Calculations on Sc$_4$Te$_3$SeS$_3$ (space group C2) with GGA-PBEsol yield a volume of 23.2 Å³ per atom.

Calculations on chalcopyrite CuGaSe2 (space group I-42d) (-1.6% uniaxial strain along [100]) with r²SCAN yield a volume of 21.7 Å³ per atom. As measured, unstrained CuGaSe2 (I-42d) has a volume of 21.76 Å³/atom (293 K, diffraction).

With PET-OMAD-S (machine-learned potential), we obtain for tetragonal Pt$_2$Si (remark: doubtful) a volume of 15.2 Å³ per atom. When Pt2Si (I4/mmm) is measured, the volume is 15.49 Å³/atom (diffraction).

Calculations on Sr$_2$LuAgF$_8$ (strontium lutetium silver fluoride) (space group I4/mmm) with MS0 yield a volume of 15.2 Å³ per atom.

With BLYP, we obtain for NaBrF$_2$ (space group P6$_3$/mmc) a volume of 19.9 Å³ per atom.

With r²SCAN, we obtain for the Y-Ni-Zn compound YNi$_3$Zn$_2$ (space group P6/mmm) a volume of 14.4 Å³ per atom.

With HSE, we obtain for Y$_3$SbBi$_2$ (space group P-3m1) a volume of 30.8 Å³ per atom.

With r2SCAN+D3(BJ), we obtain for 1T-TaSe$_2$ (space group P-3m1) a volume of 22.0 Å³ per atom. When TaSe2 (P63/mmc) is measured, the volume is 21.67 Å³/atom (diffraction).

Calculations on Ce$_3$AlN (cerium aluminum nitride) (space group Pm-3m) with HISS (remark: doubtful) yield a volume of 25.4 Å³ per atom.

Calculations on the Ir-Rh-Pt compound IrRhPt$_{10}$ (space group I4/mmm) (under an applied pressure of 1.5 GPa) with GGA-PBEsol yield a volume of 14.7 Å³ per atom.

With GGA-PBEsol, we obtain for Ir2Zn3 (space group R-3m) a volume of 13.5 Å³ per atom.

With r²SCAN, we obtain for Ca$_2$Ir$_2$AlSi (calcium iridium aluminum silicide) (space group P4mm) a volume of 20.7 Å³ per atom.